Computed values

Sn₂CrHf in Cmmm, No. 65
functional: r²SCAN
formation energy: -0.06 eV/atom

columbite-type Nb₂MgO₆, without spin polarization
functional: r²SCAN
formation energy: -2.95 eV/atom
measured: Nb2MgO6 (Pbcn): formation enthalpy -2576 kJ/mol (powder, DSC heat of reaction of MgO with Nb2O5)

BeCd₄O₅ in I4₁/amd, No. 141
functional: r²SCAN
formation energy: -1.39 eV/atom

Sr₅BaO₆ in C2/m, No. 12
functional: r²SCAN
formation energy: -2.92 eV/atom

MoV₂O₇ in P2₁/c, No. 14
functional: r²SCAN+U+rVV10
formation energy: -2.20 eV/atom

NbGe5 in P-1
functional: r²SCAN
formation energy: -0.06 eV/atom

ScZn₃N₃ in P6₃/mcm, No. 193
functional: r²SCAN
formation energy: -0.45 eV/atom

Pd₅FeAs in P4/mmm, No. 123
functional: r²SCAN
formation energy: -0.30 eV/atom

YbBr₂ in P3̄m1, No. 164
functional: r²SCAN+rVV10
formation energy: -2.18 eV/atom

ReTi₂Al₃La₃Sr₃O₁₈ in Cm, No. 8
functional: HSE06
formation energy: -3.15 eV/atom

CaNi2 in I41/amd
functional: r²SCAN
formation energy: 0.02 eV/atom

MnW₂B₄ in Immm, No. 71
functional: GGA-PBEsol
formation energy: -0.31 eV/atom

Ni3ZrO5 in Pc
functional: r²SCAN+U
formation energy: -2.06 eV/atom

SnCa₂PF₃ in P6₃mc, No. 186
functional: r²SCAN
formation energy: -2.92 eV/atom

MnVK₂H₆ in Fm3̄m, No. 225
functional: r²SCAN+rVV10
formation energy: -0.24 eV/atom

LiY in Pm-3m
functional: r²SCAN
formation energy: 0.15 eV/atom

Sn₁₃Fe₄Ca₃ in Pm3̄n, No. 223
functional: r²SCAN
formation energy: -0.09 eV/atom

Sn₂NiCo₃ in P3̄, No. 147
functional: r²SCAN
formation energy: -0.03 eV/atom

SnNi₃O₅ in P2₁/c, No. 14
functional: r²SCAN+U+rVV10
formation energy: -1.44 eV/atom

HfGeAs₂ in P2₁/m, No. 11
functional: r²SCAN+rVV10
formation energy: -0.61 eV/atom

WNi₂O₅ in P1̄, No. 2
functional: r²SCAN+U
formation energy: -1.66 eV/atom

Re₄Sb₂Se₁₁ in P1, No. 1
functional: optB86b-vdW
formation energy: -0.30 eV/atom

VTiAgO₅ in Pmn2₁, No. 31
functional: r²SCAN
formation energy: -2.35 eV/atom

Si₂O₃I₂ in C2, No. 5
functional: r²SCAN+rVV10
formation energy: -2.05 eV/atom